* TiCoRu3Si10 [#160]: PBE volume per atom 15.0 A^3/atom
* Y2ScInN4 [R3m], +2.4% biaxial strain in the (11-20) plane: PET-MAD-S 1.6+D3(BJ) (machine-learned potential) volume per atom 13.6 A^3/atom
* InGa3P3As [P3m1]: GFN1-xTB (tight binding) volume per atom 23.4 A^3/atom
* Si7Ge3Sn4 [R3m], at 1.5 GPa: LDA volume per atom 23.0 A^3/atom
* ScNbO4 [#65], (010) in-plane biaxial strain of -2.4%: PBE volume per atom 11.6 A^3/atom
* TaN [#186]: PET-MAD-S 1.6 (machine-learned potential) volume per atom 12.9 A^3/atom; vs experiment: TaN (P6/mmm): volume 11.28 Å³/atom (diffraction)
* AlBiO4 [#186]: SevenNet-l3i5 (machine-learned potential) volume per atom 27.0 A^3/atom
* orthorhombic MgSiN2 [#33]: PBEsol volume per atom 10.7 A^3/atom
* Sn2GeSi7 [#160], (0001) in-plane biaxial strain of +3%: GFN1-xTB (tight binding) volume per atom 25.1 A^3/atom
* Y3InN4 [#166]: r2SCAN volume per atom 14.1 A^3/atom
* TaWAl6 [#12]: PBEsol volume per atom 15.2 A^3/atom
* PbGe2C [#156], (0001) in-plane biaxial strain of -1%: rev-vdW-DF2 volume per atom 19.9 A^3/atom